First-principles data

compound  symmetry  case  functional  remark  result  experiment
Sn$_{2}$Si$_{6}$C$_{7}$Ge  Cm  substitutional nitrogen on the carbon site (site 2 of 7), substitution level 1/14  r2SCAN meta-GGA  -  unit-cell parameter a 22.38 Å; cell length b 3.265 Å; cell length c 5.763 Å; average distance from the dopant site to its 4 nearest neighbors 2.018 Å; volume change per atom -0.286 %  -
MgCdZnS3  C2  Ga substituting for Cd, 1 in 5  HSE06 hybrid DFT  -  theoretical maximum gap around the Fermi energy 2.770 eV; theoretical highest occupied to lowest unoccupied eigenvalue gap 0.000 eV  -
Ag5Al  P-62m  (10-10) surface, 4.3 Å film  PET-OMat-S (machine-learned potential)  -  surface energy σ 0.89 J m⁻²  -
KLiNb$_{2}$O$_{6}$  R3  -  DFT (PBEsol)  doubtful: the cell and its end members may not have kept one structure  ΔH$_{mix}$ relative to LiNbO$_{3}$ (R3c) and KNbO$_{3}$ (R3c) 50.75 meV per atom  -
ZrTi$_{4}$NbN$_{6}$  P2/m  neutral titanium vacancy (site 1 of 2), 24-atom supercell, elemental reference states  r2SCAN meta-GGA  doubtful  ΔE$_{f}$ 2.50 eV  -
LaScO$_{3}$  P-6m2  (11-20) surface, 11.9-Å-thick slab  r2SCAN meta-GGA  -  theoretical minimum vertical band gap 1.913 eV  bulk LaScO3 (Pnma): band gap 6.0 eV (onset of optical conductivity)
Pb2CdI6  P-31m  -  rev-vdW-DF2  -  formation energy -0.89 eV atom⁻¹  -
ordered In$_{0.75}$Al$_{0.25}$As  Pm  neutral aluminum vacancy (site 1 of 2), 32-atom supercell  r2SCAN meta-GGA  -  theoretical maximum gap around the Fermi energy 0.547 eV; theoretical highest occupied to lowest unoccupied eigenvalue gap 0.000 eV  -
GaAl2P2Sb  Imm2  Sn substituting for Sb, 1 in 5  r2SCAN meta-GGA  -  unit-cell parameter a 3.997 Å; cell length b 4.003 Å; cell length c 17.33 Å; average distance from the dopant site to its 4 nearest neighbors 2.587 Å; volume change per atom 0.036 %  -
LaCu$_{3}$O$_{4}$  Pm-3n  substitutional iron on the copper site, substitution level 1/12  r2SCAN+rVV10  -  D(E) averaged from about 0.4 eV below to about 0.4 eV above E$_{F}$ 0.290 states/eV per atom; near-E$_{F}$ spin polarization 42.25 %; total spin moment per cell 0.260 μB; maximum local spin moment 2.841 μB  -
Nb4GeC2Sb  P-6m2  Ga substituting for Ge, 1 in 4  r2SCAN+rVV10  -  D(E) averaged from about 0.4 eV below to about 0.4 eV above E$_{F}$ 0.441 states/eV per atom  -
Hf2ZrS4Se2  Cm  -  rVV10  -  atomic volume 23.9 Å³ per atom  -
Cu$_{2}$CdGeS$_{4}$  I-42m  (100) surface, 13.6-Å-thick slab  PET-OMat-S+D3(BJ) (machine-learned potential)  -  surface energy σ 1.04 J m⁻²  -
ZrCo$_{4}$Pd  F-43m  substitutional platinum on the cobalt site, substitution level 1/16  HSE06 hybrid DFT  -  D(E) averaged from about 0.4 eV below to about 0.4 eV above E$_{F}$ 0.359 states/eV per atom; near-E$_{F}$ spin polarization 7.01 %; total spin moment per cell 27.07 μB; maximum local spin moment 2.169 μB  -
TaAu2Cu  -  (110) film, about 8 Å thick, with Li for the outermost Au  HISS+SOC  -  WF 3.36 eV  -
LaFeSi$_{2}$  Cmcm  (100) surface, 6.2-Å-thick slab  r2SCAN meta-GGA  -  surface energy σ 1.34 J m⁻²  -
InGa5AlSb7  Cm  neutral Sb vacancy (site 7 of 7), 28-atom cell, from the pure elements  r2SCAN+SOC  doubtful: it includes the strain energy of another functional's geometry  ΔE$_{f}$ 3.12 eV  -
Y$_{2}$ScAu$_{2}$  P4/mbm  (101) surface, 11.8-Å-thick slab  HSE06 hybrid DFT  -  WF 3.21 eV  -
Hg3SeTe2  P3m1  neutral O interstitial, 36-atom cell  HSE06 hybrid DFT  -  theoretical highest occupied to lowest unoccupied eigenvalue gap 0.020 eV  -
Ga$_{2}$BiSbO$_{8}$  Cmmm  neutral bismuth vacancy, 48-atom supercell  r2SCAN+D4  -  theoretical highest occupied to lowest unoccupied eigenvalue gap 0.000 eV  -
MgCdZnO$_{3}$  P-4m2  substitutional nitrogen on the oxygen site (next to 2 Cd and 2 Zn), substitution level 1/24  r2SCAN meta-GGA  -  theoretical maximum gap around the Fermi energy 0.342 eV; theoretical highest occupied to lowest unoccupied eigenvalue gap 0.342 eV  -
CsRbK$_{2}$Cl$_{4}$  P2/m  neutral interstitial chlorine, 32-atom supercell  HSE06 hybrid DFT  -  theoretical maximum gap around the Fermi energy 3.692 eV; theoretical highest occupied to lowest unoccupied eigenvalue gap 2.066 eV; total spin moment per cell 1 μB; maximum local spin moment 0.440 μB  -
Y$_{5}$S$_{6}$  C2/m  neutral yttrium vacancy (site 2 of 3), 33-atom supercell  r2SCAN+SOC  -  D(E) averaged from about 0.4 eV below to about 0.4 eV above E$_{F}$ 0.294 states/eV per atom  -
thortveitite-type Sc$_{2}$Ge$_{2}$O$_{7}$  -  substitutional lead on the scandium site, substitution level 1/6  r2SCAN+rVV10  -  total spin moment per cell 1 μB; maximum local spin moment 0.200 μB  -
RuNi2Ga3  P4/mmm  Mn substituting for Ni, 1 in 8  r2SCAN meta-GGA  -  unit-cell parameter a 3.017 Å; cell length c 8.359 Å; average distance from the dopant site to its 14 nearest neighbors 2.724 Å; volume change per atom 1.346 %  -
Ca$_{3}$Cu$_{3}$Zn$_{8}$  C2/m  substitutional nickel on the zinc site (5-fold site), substitution level 1/16  DFT (PBEsol)  -  D(E) averaged from about 0.4 eV below to about 0.4 eV above E$_{F}$ 0.437 states/eV per atom  -
Hf$_{2}$Ga$_{2}$Al  Fdd2  (100) surface, 9.3-Å-thick slab  r2SCAN meta-GGA  -  average nearest-neighbor distance 2.648 Å; vertical distance between the film's topmost and bottommost nuclei 8.476 Å; shortest interatomic distance d$_{min}$ 2.516 Å  -
Ag$_{6}$ZnGa  P4/mmm  neutral interstitial hydrogen, 32-atom supercell, elemental reference states  HSE06 hybrid DFT  doubtful: it includes the strain energy of another functional's geometry  ΔE$_{f}$ 0.87 eV  -
gittinsite (CaZrSi$_{2}$O$_{7}$)  -  substitutional antimony on the silicon site, substitution level 1/6  DFT (PBEsol)  -  ΔE$_{sub}$ 6.42 eV  -
ScGaAl  Pnma  (001) surface, 7.9-Å-thick slab  BEEF-vdW  doubtful: it includes the strain energy of another functional's geometry  surface energy σ 1.34 J m⁻²  -
MgIrGe  P-62m  -  HSE06 hybrid DFT  -  D(E) averaged from about 0.4 eV below to about 0.4 eV above E$_{F}$ 0.233 states/eV per atom  -
MnPd$_{8}$  I4/mmm  neutral interstitial carbon, 27-atom supercell  DFT (PBEsol)  -  D(E) averaged from about 0.4 eV below to about 0.4 eV above E$_{F}$ 1.065 states/eV per atom; near-E$_{F}$ spin polarization 12.56 %; total spin moment per cell 14.35 μB; maximum local spin moment 3.866 μB  -